[PET-OMAD-S (machine-learned potential)] Cs₂TlScCl₆ in P4/mmm (remark: without LO-TO splitting): highest Γ-point phonon frequency = 371 1/cm
[r²SCAN] Ba₄MgO₅ in I4/m (remark: doubtful): CBM effective mass = 0.70 m₀
[PBEsol] Cr₂B₃ in Cmcm, uniaxial strain ∥ [010]: +0.5%: V/N = 8 A^3/atom; vs lab value: unstrained Cr2B3 (Cmcm): volume 8.10 Å³/atom (diffraction)
[PBEsol] FeInSi₂ in Cmcm: DOS within ~0.2 eV of EF = 0.426 states/eV per atom